At the DFT (PBEsol) level, WO₃ [P-42₁m] (remark: doubtful: two programs disagree under PBEsol) shows a computed minimum direct band gap of 1.199 eV. As measured, WO3 (P21/c) has a smallest direct gap of 3.5 eV (direct optical gap, photoelectrochemical).
According to DFT (r2SCAN), GaInAsP [P-4m2] (+1.5% [001] uniaxial strain) has a softest optical mode frequency at q = 0 (negative if unstable) of 52.37 cm-1.
At the DFT (r2SCAN) level, AlGa₃Zn₂O₈ [R-3m] (-1.5% (0001) biaxial strain) (remark: without LO-TO splitting) shows a highest-frequency Γ mode without LO–TO splitting of 746 cm-1.
At the AM05 level, Ba₄AsBr₅ [Immm] shows an effective mass of electrons of 0.46 m0.
At the DD-r2SCANH level, CsBrF₂ [Pnnm] (at a pressure of 8 GPa) shows a computed energy band gap of 6.8 eV.
At the DFT (r2SCAN) level, Ba4Cd4SiGe3 [I4mm] shows a softest optical mode frequency at q = 0 (negative if unstable) of 58.22 cm-1.
According to DFT-LDA, Cu₆ZnMg₂Ba₃ [C2/m] has an electronic DOS in a window of about ±0.4 eV centered on the Fermi energy of 0.493 states/eV per atom and a mixing enthalpy with respect to R-3m BaMgCu₂ and R-3m BaZnCu₂ of 5.850 meV atom⁻¹.
At the DFT-LDA level, AlNbTi [P6₃/mmc] (+2.4% shear deformation between [11-20] and [1-100]) shows an electronic DOS in a window of about ±0.2 eV centered on the Fermi energy of 0.485 states/eV per atom.
At the OFR2 level, PtFe [Pmma] (remark: doubtful: it includes the strain energy of another functional's geometry) shows a formation enthalpy of -0.2 eV per atom. Experiment gives PtFe (P4/mmm) a formation enthalpy of -0.238 eV per atom (give or take 0.02).
According to rev-vdW-DF2, SnMgPb₃Te₅ [R3m] has a formation enthalpy of -0.5 eV per atom.
At the TM level, PtSi₄C₄Sn [P3m1] (+1.5% (11-20) biaxial strain) shows a computed energy band gap of 0.0 eV.
At the rVV10 level, PtSn₂Se₆ [P-31m] (ε_biax = +1.5% in the (0001) plane, all other strains zero) shows an E(ε) − E(0) of 4.679 meV atom⁻¹ and an average in-plane stress (σxx + σyy)/2 (tensile > 0) of 1.913 GPa.
At the hybrid DFT (HSE06) level, NiPtIrTa [I-4m2] (remark: without LO-TO splitting) shows a highest-frequency Γ mode without LO–TO splitting of 216 cm-1.
According to HISS, Li6YLuSb4 [C2/m] has a computed minimum direct band gap of 0.382 eV and a harmonic mean of the directional hole effective masses of 0.212 m0.
According to vdW-DF2, BeKSb [P-6m2] has a Debye temperature from elastic wave velocities of 274.9 K.
According to hybrid DFT (HSE06), PbAlMn₂ [I4mm] has a Debye temperature from elastic wave velocities of 389.0 K.